MgCd(NO2)4·2H2O (C2/c): theory against experiment

Volume: calculated: DFT-r2SCAN 11.79 Å³/atom | measured: 11.95 Å³/atom (diffraction)